Relaxed structures from a DFT study of interstitial Pt in YOF (R-3m)

They can include metastable forms and reference structures, such as a clean host or a free molecule. Learned potentials proposed many of the starting structures, and made any amorphous part.

A periodic cell (F22O22PtY22, charge +3, net moment 1 μB), relaxed in DD-RSH-CAM:
67
Lattice="7.5924 -6.5752 0 -7.5924 -2.1917 6.2998 -1.8981 -7.6711 -6.2998" pbc="T T T"
F -0.03 -8.744 -5.629
F 1.967 -12.017 -5.548
Y 1.774 -9.856 -4.772
Y 3.776 -13.173 -4.536
Y -1.906 -9.864 -4.531
O 0.038 -10.914 -3.959
O 3.807 -10.621 -3.977
O -1.895 -7.656 -3.974
Pt 3.785 -8.761 -3.143
O -0.02 -13.13 -2.308
O -1.906 -9.868 -2.292
O -5.715 -9.85 -2.254
O 2.161 -9.665 -2.307
O 3.764 -6.901 -2.308
O -3.812 -6.501 -2.335
O -0.011 -6.545 -2.281
O 5.654 -9.85 -2.214
Y -3.811 -10.945 -1.78
Y -5.738 -7.658 -1.758
Y -1.911 -7.67 -1.761
Y -0.039 -10.967 -1.746
Y 0.005 -4.367 -1.724
Y 1.752 -7.576 -1.554
Y 3.837 -11.057 -1.505
Y 5.797 -7.666 -1.514
F -3.801 -8.638 -0.755
F -1.834 -12.075 -0.711
F 1.848 -11.946 -0.716
F 0.018 -8.811 -0.733
F -7.659 -8.738 -0.688
F 1.986 -5.459 -0.699
F 0.008 -2.202 -0.657
F -1.895 -5.526 -0.633
F 3.865 -8.806 -0.424
F -3.886 -10.907 0.438
F -5.719 -7.612 0.647
F -2.007 -14.255 0.714
F -0.04 -10.902 0.747
F -1.87 -7.767 0.731
F 1.813 -7.639 0.725
F 0.046 -4.4 0.703
F 5.768 -7.594 0.763
F -3.813 -4.501 0.77
Y -3.858 -8.657 1.519
Y -1.774 -12.137 1.568
Y -7.619 -8.772 1.738
Y 3.79 -8.768 1.795
Y 0.018 -8.746 1.76
Y -5.703 -5.468 1.775
Y -1.876 -5.48 1.773
Y 1.893 -5.467 1.77
O -5.676 -9.864 2.229
O -2.182 -10.048 2.321
O 1.884 -9.846 2.306
O -7.603 -6.593 2.295
O -3.802 -6.637 2.349
O -0.001 -6.583 2.323
O 3.789 -6.573 2.3
O -1.899 -3.289 2.269
O -0.059 -8.799 3.973
O -5.718 -5.482 3.989
O -1.913 -5.47 4.014
Y -0.017 -6.576 4.544
Y -5.707 -3.274 4.545
Y -3.798 -6.54 4.55
F -1.988 -7.696 5.562
F -3.892 -4.449 5.551

A periodic cell (F22O22PtY22, charge +2), relaxed in DD-RSH-CAM:
67
Lattice="7.5924 -6.5752 0 -7.5924 -2.1917 6.2998 -1.8981 -7.6711 -6.2998" pbc="T T T"
F -0.046 -8.758 -5.651
F 1.995 -11.982 -5.54
Y 1.787 -9.768 -4.735
Y 3.78 -13.157 -4.541
Y -1.896 -9.86 -4.533
O 0.05 -10.906 -3.962
O -1.921 -7.667 -3.971
O 3.863 -10.637 -3.938
Pt 3.805 -8.757 -3.143
O 2.135 -9.636 -2.362
O -0.005 -13.122 -2.306
O -1.892 -9.876 -2.291
O -5.688 -9.834 -2.261
O 3.749 -6.877 -2.347
O -3.8 -6.496 -2.34
O -0.057 -6.536 -2.256
O 5.875 -9.984 -2.143
Y -3.789 -10.945 -1.769
Y -5.706 -7.637 -1.758
Y -0.011 -10.955 -1.745
Y -1.916 -7.672 -1.746
Y 0.095 -4.386 -1.7
Y 5.826 -7.748 -1.551
Y 1.736 -7.564 -1.646
Y 3.929 -11.02 -1.543
F 1.885 -11.885 -0.752
F -3.784 -8.645 -0.757
F -1.822 -12.058 -0.671
F 0.025 -8.81 -0.74
F -7.639 -8.721 -0.69
F 2.033 -5.466 -0.69
F -1.924 -5.606 -0.563
F 0.065 -2.184 -0.635
F 3.943 -8.849 -0.44
F -3.922 -10.857 0.454
F -5.647 -7.525 0.577
F -2.014 -14.241 0.706
F 1.841 -7.649 0.685
F 0.067 -4.411 0.705
F -0.005 -10.898 0.756
F -1.865 -7.822 0.767
F 5.773 -7.605 0.756
F -3.787 -4.488 0.771
Y -3.908 -8.688 1.557
Y -1.716 -12.143 1.663
Y -7.668 -8.746 1.714
Y 0.032 -8.753 1.759
Y 3.811 -8.763 1.784
Y -5.655 -5.46 1.76
Y -1.865 -5.496 1.773
Y 1.915 -5.458 1.766
O -5.855 -9.724 2.154
O 1.914 -9.832 2.305
O -7.514 -6.596 2.27
O 0.026 -6.585 2.321
O 3.799 -6.563 2.289
O -1.884 -3.299 2.276
O -2.117 -10.071 2.378
O -3.772 -6.637 2.353
O -0.029 -8.802 3.976
O -5.652 -5.465 3.985
O -1.881 -5.474 4.026
Y 0.003 -6.579 4.549
Y -5.676 -3.272 4.547
Y -3.76 -6.551 4.555
F -1.972 -7.726 5.552
F -3.855 -4.431 5.558

A periodic cell (F22O22PtY22, charge +1, net moment 1 μB), relaxed in DD-RSH-CAM:
67
Lattice="7.5924 -6.5752 0 -7.5924 -2.1917 6.2998 -1.8981 -7.6711 -6.2998" pbc="T T T"
F 0.012 -8.538 -5.648
Y 3.792 -13.147 -4.546
Y -2.024 -9.794 -4.539
Y 2.012 -9.792 -4.54
O -0.01 -10.947 -4.241
O 3.811 -10.938 -3.993
O -1.926 -7.667 -3.988
O 1.924 -7.662 -3.975
O 0 -13.081 -2.332
O -1.864 -9.88 -2.324
O 1.853 -9.903 -2.323
O 5.677 -9.887 -2.309
O -5.703 -9.839 -2.305
O -3.822 -6.572 -2.31
O -0.029 -6.588 -2.328
Y 5.695 -7.678 -1.757
Y -0.118 -4.458 -1.763
Y -3.786 -10.954 -1.742
Y -0.011 -10.954 -1.719
Y 3.782 -10.969 -1.738
Y -5.689 -7.654 -1.741
Y -1.915 -7.678 -1.74
Y 1.894 -7.695 -1.744
F -7.596 -8.666 -0.763
F -1.963 -5.53 -0.75
F -1.916 -12.056 -0.695
F -5.508 -11.962 -0.658
F -3.781 -8.776 -0.714
F 3.771 -8.779 -0.723
F -0.01 -8.748 -0.699
F 1.886 -5.716 -0.651
F -0.161 -2.091 -0.652
F 1.899 -12.06 -0.646
Pt 1.895 -3.292 0.001
F -0.005 -10.957 0.642
F 3.959 -4.479 0.647
F -1.878 -14.237 0.719
F -3.737 -10.914 0.746
F -5.689 -7.694 0.694
F -1.918 -7.666 0.712
F 5.615 -7.647 0.74
F -0.197 -4.473 0.651
F -3.783 -4.386 0.691
F 1.896 -7.779 0.762
Y -1.887 -12.048 1.735
Y -3.783 -8.764 1.736
Y -0.009 -8.789 1.738
Y 3.783 -8.785 1.744
Y -7.592 -8.748 1.741
Y -5.688 -5.489 1.712
Y -1.914 -5.488 1.74
Y 1.892 -5.615 1.758
O -1.877 -9.871 2.306
O 1.894 -9.939 2.33
O -3.836 -6.562 2.32
O 0.003 -6.601 2.301
O 3.77 -6.594 2.319
O -7.552 -6.539 2.319
O -1.922 -3.278 2.325
O -3.772 -8.775 3.984
O 0.022 -8.751 3.975
O -1.88 -5.494 3.974
O -5.69 -5.498 4.243
Y -3.676 -6.649 4.536
Y -5.693 -3.158 4.54
Y 0.008 -6.562 4.554
F -1.823 -7.703 5.559

A periodic cell (F22O22PtY22), relaxed in DD-RSH-CAM:
67
Lattice="7.5924 -6.5752 0 -7.5924 -2.1917 6.2998 -1.8981 -7.6711 -6.2998" pbc="T T T"
F 0.021 -8.429 -5.639
Y -2.001 -9.811 -4.601
Y 2 -9.815 -4.604
Y 3.81 -13.165 -4.534
O -0.007 -10.95 -4.245
O 3.821 -10.937 -3.995
O -1.912 -7.676 -3.991
O 1.929 -7.669 -3.983
O -0.006 -13.07 -2.356
O -1.847 -9.876 -2.346
O 1.853 -9.922 -2.347
O 5.669 -9.886 -2.303
O -5.705 -9.829 -2.298
O -3.829 -6.585 -2.316
O -0.031 -6.582 -2.319
Y -0.008 -10.958 -1.754
Y 3.78 -10.973 -1.754
Y -3.761 -10.938 -1.765
Y -1.91 -7.682 -1.753
Y 1.892 -7.723 -1.769
Y 5.679 -7.659 -1.77
Y -5.71 -7.649 -1.758
Y -0.106 -4.437 -1.699
F -7.596 -8.626 -0.779
F -1.997 -5.548 -0.774
F -1.907 -12.051 -0.702
F -5.414 -11.901 -0.681
F -3.773 -8.776 -0.717
F -0.01 -8.754 -0.707
F 3.761 -8.788 -0.731
F 1.887 -5.824 -0.661
F -0.266 -2.026 -0.672
F 1.896 -12.063 -0.648
Pt 1.894 -3.293 0.007
F -0.001 -10.954 0.644
F -1.867 -14.229 0.728
F -5.689 -7.69 0.7
F -1.926 -7.667 0.716
F -0.306 -4.525 0.67
F 4.075 -4.533 0.664
F -3.791 -4.391 0.697
F -3.704 -10.899 0.767
F 1.894 -7.819 0.779
F 5.584 -7.634 0.765
Y -3.789 -8.759 1.749
Y 1.887 -5.592 1.702
Y -5.692 -5.486 1.743
Y -1.884 -12.047 1.751
Y 0.011 -8.794 1.753
Y 3.774 -8.784 1.765
Y -7.588 -8.72 1.766
Y -1.942 -5.504 1.765
O -1.871 -9.861 2.311
O -3.856 -6.565 2.343
O 0.003 -6.607 2.292
O 3.753 -6.594 2.318
O -7.55 -6.52 2.344
O -1.925 -3.273 2.322
O 1.9 -9.954 2.354
O -3.783 -8.768 3.985
O 0.04 -8.748 3.972
O -1.881 -5.501 3.98
O -5.694 -5.496 4.256
Y 0.016 -6.563 4.533
Y -3.704 -6.635 4.599
Y -5.688 -3.182 4.598
F -1.789 -7.72 5.535

A periodic cell (F22O22PtY22, charge +2), relaxed in HSE06:
67
Lattice="7.5924 -6.5752 0 -7.5924 -2.1917 6.2998 -1.8981 -7.6711 -6.2998" pbc="T T T"
F 0.056 -8.799 -5.613
Y 3.757 -13.093 -4.558
Y 1.898 -9.844 -4.555
Y -1.889 -9.625 -4.631
O -1.895 -7.534 -4.066
O -0.282 -11.054 -3.96
O 3.776 -10.93 -4.015
O 1.889 -7.664 -4
O -0.274 -13.052 -2.343
O -5.63 -9.868 -2.338
O 1.844 -9.868 -2.349
O 5.698 -9.896 -2.29
O -3.841 -6.553 -2.333
O 0.027 -6.544 -2.307
O -1.895 -9.632 -2.214
Y 3.773 -10.942 -1.76
Y 1.913 -7.662 -1.772
Y 5.672 -7.748 -1.755
Y -5.681 -7.65 -1.756
Y -1.895 -7.553 -1.765
Y 0.011 -4.372 -1.768
Y -3.778 -10.8 -1.569
Y 0.001 -10.795 -1.574
F -5.599 -12.106 -0.757
F 1.87 -12.061 -0.744
F -7.526 -8.77 -0.739
F 3.805 -8.821 -0.732
F -3.905 -8.697 -0.677
F -1.991 -5.481 -0.729
F 2.03 -5.534 -0.747
F 0.076 -8.71 -0.63
F 0.013 -2.236 -0.626
F -1.906 -11.802 -0.474
F 0.031 -4.646 0.461
F -1.888 -14.212 0.615
F -1.954 -7.735 0.618
F 0.114 -10.963 0.718
F -3.906 -10.913 0.734
F 2.028 -7.75 0.665
F 5.651 -7.676 0.726
F -5.68 -7.624 0.72
F -3.745 -4.385 0.732
F 3.723 -4.343 0.744
Y -1.876 -5.651 1.562
Y 1.902 -5.647 1.557
Y 3.805 -8.796 1.743
Y -7.546 -8.699 1.742
Y -5.649 -5.501 1.749
Y -1.888 -12.076 1.755
Y 0.016 -8.893 1.753
Y -3.788 -8.785 1.758
O 0.019 -6.815 2.202
O -1.904 -9.904 2.296
O 1.965 -9.889 2.32
O -3.72 -6.579 2.336
O 3.754 -6.578 2.324
O -7.572 -6.549 2.278
O -1.602 -3.393 2.33
Pt 0.011 -4.388 3.143
O -1.595 -5.393 3.947
O -3.764 -8.785 3.988
O -5.653 -5.516 4.004
O 0.019 -8.913 4.053
Y -3.776 -6.604 4.542
Y -5.633 -3.351 4.545
Y 0.015 -6.822 4.618
F -1.932 -7.647 5.599
